{"formula": "tetragonal Ta5Mo4Fe intermetallic", "sg": "P4/mmm, #123", "xc": "r²SCAN", "formation energy from the elements [eV per atom]": -0.16}
{"formula": "Al5La3O12 garnet", "xc": "HSE06", "computed minimum direct band gap [eV]": 5.20}
{"formula": "tetragonal iron iridium boride (Fe2IrB2)", "sg": "P4/mbm, #127", "case": "(201) facet", "xc": "r²SCAN", "WF [eV]": 4.97}
{"formula": "cubic calcium hexaboride (CaB6)", "sg": "Pm-3m, #221", "xc": "PBEsol", "bulk modulus B [GPa]": 154, "experimental value": "bulk modulus 170 GPa (powder, synchrotron XRD in a diamond anvil cell at room temperature)"}
{"formula": "monoclinic Ta4Nb4Ru intermetallic", "sg": "C2/m, #12", "case": "(40-3) facet", "xc": "r²SCAN", "surface formation energy [J m-2]": 2.54}
{"formula": "hexagonal Al5C3N", "sg": "P63mc, #186", "xc": "r2SCANh", "computed minimum direct band gap [eV]": 2.51, "crystal density [g/cm³]": 3.04, "ΔE vs. competing phases [meV/atom]": 57, "experimental value": "density 3.039 g/cm³ (X-ray density, X-ray diffraction)"}
{"formula": "Li2In2SiS6", "sg": "Cc", "xc": "r2SCAN+rVV10", "crystal density [g/cm³]": 3.22, "ΔE vs. competing phases [meV/atom]": -16, "cohesive energy of the solid [eV per atom]": 3.92, "experimental value": "density 3.203 g/cm³ (monoclinic, from X-ray cell)"}
{"formula": "orthorhombic InHgPSe", "sg": "Pmn21, #31", "xc": "r²SCAN", "crystal density [g/cm³]": 6.46, "ΔE vs. competing phases [meV/atom]": 16, "cohesive energy of the solid [eV per atom]": 2.53}
{"formula": "cubic In5CuSe4S4", "sg": "F-43m, #216", "xc": "r²SCAN", "V/N [Å3/atom]": 23.7}
{"formula": "orthorhombic LaSn2 intermetallic", "sg": "Cmmm, #65", "case": "(131) facet", "xc": "r2SCAN+rVV10", "surface formation energy [J m-2]": 0.87}
{"formula": "FeRh6B3", "sg": "Cm", "case": "(100) surface", "xc": "r²SCAN", "hydrogen adsorption energy calculated with the r²SCAN functional [eV]": -0.63, "r²SCAN adsorption energy of CH3 [eV]": 0.19, "E_ads(H) − E_ads(CH3) (r²SCAN) [eV]": -0.82}
{"formula": "tetragonal dysprosium scandium antimonide (DyScSb)", "sg": "P4/nmm, #129", "case": "(001) facet", "xc": "r²SCAN", "surface formation energy [J m-2]": 0.85}
{"formula": "monoclinic copper gallium sulfide (Cu2GaS3)", "sg": "Cc, #9", "xc": "r²SCAN", "V/N [Å3/atom]": 18.2}
{"formula": "tetragonal scandium tantalum germanide (ScTaGe)", "sg": "P4/nmm, #129", "case": "(001) facet", "xc": "r²SCAN", "WF [eV]": 2.62}
{"formula": "tetragonal silver copper aluminum telluride (AgCuAl2Te4)", "sg": "I-4, #82", "case": "(100) facet", "xc": "r²SCAN", "surface formation energy [J m-2]": 0.60}
{"formula": "tetragonal thorium oxyselenide (ThOSe)", "sg": "P4/nmm, #129", "xc": "r2SCAN+D4", "V/N [Å3/atom]": 19.1, "experimental value": "volume 19.10 Å³/atom (diffraction)"}
{"formula": "rhombohedral yttrium bismuth oxide (YBiO3)", "sg": "R3c, #161", "case": "yttrium self-interstitial", "xc": "r2SCAN, against HSE06's band edges", "deepest defect transition level, from the nearer of the VBM and CBM [eV]": 1.52}
{"formula": "tetragonal lithium hafnium telluride (Li4HfTe4)", "sg": "I-42m, #121", "xc": "r2SCAN+rVV10", "net spin moment [Bohr magnetons per atom]": 0.00}
{"formula": "tetragonal Si3As4", "sg": "I-42m, #121", "xc": "G0W0 with spin-orbit coupling", "computed band gap [eV]": 0.89}
{"formula": "tetragonal magnesium tin phosphide (MgSnP2)", "sg": "I-42d, #122", "xc": "HSE06", "computed minimum direct band gap [eV]": 2.15, "computed band-gap energy (incl. SOC) [eV]": 2.14}
{"formula": "L21 GaTiNi2", "case": "(110) facet", "xc": "learned potential, on a structure that it relaxed and DFT didn't", "MLIP adsorption energy of H (MLIP-relaxed structure, no DFT relaxation) [eV]": -0.85, "MLIP adsorption energy of N (MLIP-relaxed structure, no DFT relaxation) [eV]": -1.80, "E_ads(H) − E_ads(N) from an MLIP (MLIP-relaxed structure, no DFT relaxation) [eV]": 0.95}
{"formula": "tetragonal silver cadmium tin telluride (Ag2CdSnTe4)", "sg": "I-4, #82", "xc": "a search for surface states (r2SCAN+rVV10)", "remark": "may differ on a face or cut of like energy; a learned potential puts a cut that couldn't be used 0.07 J/m² lower; a narrow gap among heavy atoms, without spin-orbit coupling", "computed total extent of surface states into the band gap [eV]": 0.00, "computed band gap narrowing due to occupied surface states [eV]": 0.00, "computed band gap narrowing due to unoccupied surface states [eV]": 0.00}
{"formula": "hexagonal Nd5GaBi3 intermetallic", "sg": "P63/mcm, #193", "case": "(0001) facet", "xc": "r2SCAN+rVV10", "surface formation energy [J m-2]": 1.12}
{"formula": "tetragonal lanthanum bismuth oxide (La4Bi2O)", "sg": "P4/nmm, #129", "xc": "r2SCAN+rVV10", "shear modulus [GPa]": 33, "E [GPa]": 83}
{"formula": "orthorhombic tantalum iron boride (TaFeB3)", "sg": "Cmcm, #63", "case": "(131) facet", "xc": "PET-MAD, on structures that it relaxed and DFT didn't", "remark": "on (131), O next to Ta, H to B and Fe", "dissociative adsorption energy of H2O with fragments on neighboring sites, relaxed and evaluated with a machine-learned potential [eV]": -0.91}
{"formula": "monoclinic Tl2Se2S", "sg": "P21/c, #14", "xc": "HSE06", "computed band gap [eV]": 0.90}
{"formula": "triclinic lithium nickel niobium oxide (Li24NiNb7O28)", "sg": "P1, #1", "xc": "r²SCAN", "highest magnetic moment on any atom [μ_B]": 1.61, "spontaneous magnetization [T]": 0.00, "energy of the lowest non-ferromagnetic order relative to the ferromagnetic state [meV per magnetic atom]": -1}
{"formula": "Sr2Au3As", "sg": "Fmmm", "xc": "r²SCAN", "net spin moment [Bohr magnetons per atom]": 0.00}
{"formula": "tetragonal HgAg2GeSe4", "sg": "I-42m, #121", "case": "(001) facet", "xc": "r²SCAN", "surface formation energy [J m-2]": 0.22}
{"formula": "Ca2YNbO6", "sg": "P21/c", "case": "(11-3) surface", "xc": "r²SCAN", "surface formation energy [J m-2]": 1.22}
{"formula": "monoclinic scandium gallium oxide (ScGaO3)", "sg": "C2/m, #12", "xc": "r²SCAN", "computed minimum direct band gap [eV]": 4.18}
{"formula": "wurtzite-stannite HgCu2SiS4", "case": "cobalt substitutional on copper", "xc": "the study of a defect (r2SCAN, against HSE06's band edges)", "energy of formation of the defect with the Fermi energy at the gap centre, in the growth limit that favours it [eV]": 0.51}